Simulation summary

compound	space group	case	functional	remark	calculated electronic band gap [eV]	expt.
BaTiO3	Pm-3m	on the lattice of SrTiO3	GLLB-SC	-	3.9	unstrained BaTiO3 (Pm-3m): band gap 3.41 eV (thermal gap from high-temperature equilibrium conductivity (above 600 C), conductivity minimum vs PO2)
K$_3$TaNb$_2$O$_9$	Cm	-	PBEsol	-	2.0	-
ZnTe	F$\bar{4}$3m	under biaxial strain of +1.5% in the (110) plane, other dimensions fixed	HSE06@PBE	-	2.0	unstrained ZnTe (F-43m): band gap 2.26 eV (298 K)
PtNi$_3$Si$_4$	P4/mmm	-	PBEsol	-	0.0	-
MnCoSb$_6$	C2/m	-	PBE	-	0.0	-
MnFe2	P-3m1	-	LDA	-	0.0	-
Hf3WO8	C222	-	LAK	doubtful: a missing or small moment may come from starting with too little spin, or none	0.0	-
cuprite-type Ag$_2$O	-	at p = 2 GPa	revTPSS	-	0.0	Ag2O (Pn-3m) at ambient pressure: band gap 1.35 eV (approximate)
ZrSi$_5$N$_8$	Pm	-	PBEsol	-	2.5	-
rhombohedral LiNbO$_3$	R3c	+1.2% uniaxial strain parallel to [0001]	HSE06@PBE	-	5.4	unstrained LiNbO3 (R3c): band gap 3.76 eV (powder, diffuse reflectance)
La$_4$N$_2$O$_3$	Pnnm	-	HSE06	-	2.8	-
Ga$_2$InP$_2$As	Imm2	-2.4% uniaxial strain parallel to [100]	PBEsol	-	0.6	-